First-principles data

| formula | space group | experiment | method | remark | average volume per atom [Å³ per atom] |
|---|---|---|---|---|---|
| AlPtTa | F-43m, #216 | - | PBEsol | - | 18.1 |
| Zn2AlBa12 | I4/m, #87 | - | r²SCAN | - | 51.6 |
| TaZn3 | P63/mmc | - | PBEsol | - | 14.5 |
| Ba2CoWO6 | Fm-3m | volume = 13.30 Å³/atom (diffraction) | PBEsol | - | 12.9 |
| Al3GdLa2F18 | Immm, #71 | - | SevenNet-0 (machine-learned potential) | - | 17.5 |
| V2SeS3H2 | Pm, #6 | - | optB88-vdW | - | 14.0 |
| CaP2 | P2_1/m, #11 | - | MACE-MPA-0 (machine-learned potential) | - | 20.6 |
| V6GaN | R-3 | - | r²SCAN | - | 12.6 |
| Co4ZrHf5Sc4 | P1, #1 | - | PBEsol | - | 18.6 |
| BaIrRh2In4 | C2/m | - | HSE06 | - | 22.6 |
| Mo5V4 | I4/mmm, #139 | - | PBEsol | - | 14.2 |
| Sn5AlZn6Zr4 | Fmmm, #69 | - | SevenNet-l3i5 (machine-learned potential) | - | 19.4 |
| Y6Ni3PtAg6 | P-6 | - | r²SCAN | - | 20.7 |
| InCo2Y | Pmma, #51 | - | PBEsol | - | 17.2 |
| SnAl2Co8Mn4Si | C2/m, #12 | - | PBEsol | - | 11.5 |
| Cu4PdAg3Hf4 | I4mm, #107 | - | PBEsol | - | 16.1 |
| AuPt3Zr2Hf2 | I4mm, #107 | - | r2SCAN+SOC | - | 19.0 |
| FeMnBaP2 | I-4m2, #119 | - | MACE-MPA-0 (machine-learned potential) | - | 18.3 |
| Ga5Al3N4P4 | P1, #1 | - | HSE06 | - | 15.1 |
| Sn3RuY | I4mm, #107 | - | SevenNet-l3i5 (machine-learned potential) | doubtful: it relaxed to a cell whose proportions differ from the given one's by over 8% | 26.0 |
| Ba2Ca2SbBiS | I4mm, #107 | - | rSCAN | - | 36.1 |
| Pt2PdNi6 | P42/mnm | - | PBEsol | - | 12.0 |
| Sn3IrLa | I4mm, #107 | - | r²SCAN | - | 25.3 |
| K2NbCl6 (potassium hexachloroniobate(IV)) | P-3m1, #164 | - | MACE-MPA-0 (machine-learned potential) | - | 29.8 |